Calculated properties

We ran DFT-HSE06 on TaSi2PN6 in P-1 and found that its theoretical Eg (direct) is 2.75 eV.
We ran DFT-HSE06 on Ca5MgSn3 in Imm2 and found that its theoretical Eg (direct) is 1.01 eV.
When CsNaPdBi2 in Cmcm is calculated with DFT-HSE06, the theoretical Eg (direct) is 0.97 eV.
We ran DFT-PBE on CsNbN2 in Fd-3m and found that its theoretical Eg (direct) is 1.66 eV.
We ran r2SCANh on orthorhombic AlSbTe in Ima2 and found that its theoretical Eg (direct) is 2.17 eV, its calculated density is 3.56 g/cc and its decomposition energy ΔEd (compound minus competing phases) is 16 meV/atom.
When orthorhombic dibarium ferrite (Ba₂Fe₂O₅) in Imma is calculated with DFT-r2SCAN, the theoretical Eg (direct) is 1.54 eV.
When orthorhombic BaSrEr₂Se₄S in Cmcm is calculated with DFT-PBE (remark: 4f levels left out), the theoretical Eg (direct) is 1.61 eV.
We ran DFT-PBEsol on monoclinic Cs₂WO₃Te in C2/m and found that its theoretical Eg (direct) is 2.55 eV.
We ran DFT-PBE on rhombohedral LiFeF₆ in R-3 and found that its theoretical Eg (direct) is 1.75 eV.
We ran DFT-HSE06 on monoclinic LuBiWO₆ in C2/m and found that its theoretical Eg (direct) is 3.67 eV, its calculated density is 9.19 g/cc and its decomposition energy ΔEd (compound minus competing phases) is 42 meV/atom.
When monoclinic yttrium nickelate (YNiO₃) in P2₁/c is calculated with r2SCAN+U, the theoretical Eg (direct) is 0.53 eV.
When cubic KNa₃Cl₄ in Pm-3m is calculated with r2SCAN0, the theoretical Eg (direct) is 7.37 eV, the calculated density is 2.10 g/cc and the decomposition energy ΔEd (compound minus competing phases) is 48 meV/atom.
We ran DFT-HSE06 on NiSiS in Pca21 and found that its theoretical Eg (direct) is 1.20 eV.
When orthorhombic strontium thiogallate (SrGa₂S₄) in Fddd is calculated with DFT-HSE06, the theoretical Eg (direct) is 4.01 eV.
We ran DFT-HSE06 on K2SiN2 in Ibam and found that its theoretical Eg (direct) is 3.74 eV.
When monoclinic LaAuO₂F₂ in C2/c is calculated with DFT-HSE06, the theoretical Eg (direct) is 2.51 eV.
We ran DFT-HSE06 on rhombohedral HgHfF₆ in R-3 and found that its theoretical Eg (direct) is 6.26 eV.
We ran r2SCANh on Ca2TiSnO6 in P21/c and found that its theoretical Eg (direct) is 4.78 eV, its theoretical band gap with SOC is 4.66 eV, its calculated density is 4.88 g/cc and its decomposition energy ΔEd (compound minus competing phases) is 9 meV/atom.
When monoclinic Cu₃CrF₁₂ in C2/c is calculated with r2SCAN+U, the theoretical Eg (direct) is 0.60 eV.
When rhombohedral Rb₃As₇ in R-3 is calculated with DFT-HSE06, the theoretical Eg (direct) is 2.22 eV.
When tetragonal sodium scandium tetrafluoride (NaScF₄) in I4₁/amd is calculated with DFT-HSE06, the theoretical Eg (direct) is 8.01 eV.
When CsKPd2F6 in Fm-3m is calculated with DFT-r2SCAN, the theoretical Eg (direct) is 2.14 eV.
We ran DFT-HSE06 on tetragonal SrCrHO₂ in P4/mmm and found that its theoretical Eg (direct) is 2.69 eV.
When monoclinic CuH₂F₄ in P2₁/c is calculated with r2SCAN+rVV10, the theoretical Eg (direct) is 2.13 eV.
When orthorhombic ferric molybdate (Fe₂Mo₃O₁₂) in Imm2 is calculated with r2SCAN+U, the theoretical Eg (direct) is 2.09 eV.
When BC8N in Imm2 is calculated with r2SCANh, the theoretical Eg (direct) is 2.04 eV, the calculated density is 3.52 g/cc and the decomposition energy ΔEd (compound minus competing phases) is 315 meV/atom.
We ran r2SCANh on rhombohedral Li₄Br₃Cl in R-3m and found that its theoretical Eg (direct) is 6.52 eV, its calculated density is 3.21 g/cc and its decomposition energy ΔEd (compound minus competing phases) is 13 meV/atom.
When orthorhombic LiBeCl₃ in C222 is calculated with r2SCAN0, the theoretical Eg (direct) is 8.54 eV, the calculated density is 1.95 g/cc and the decomposition energy ΔEd (compound minus competing phases) is 23 meV/atom.
When monoclinic double perovskite Lu₂NiMnO₆ is calculated with DFT-PBE, the theoretical Eg (direct) is 1.19 eV. Experimentally, it has a band gap of 1.56 eV (UV-visible absorption).
When pyrite-type ruthenium diselenide is calculated with DFT-r2SCAN, the theoretical Eg (direct) is 0.82 eV.
When tetragonal Hf₂ZrGeO₈ in I-42m is calculated with DFT-HSE06, the theoretical Eg (direct) is 6.08 eV.
We ran DFT-HSE06 on LuY2O4I in Cmcm and found that its theoretical Eg (direct) is 5.59 eV, its calculated density is 6.48 g/cc and its decomposition energy ΔEd (compound minus competing phases) is 41 meV/atom.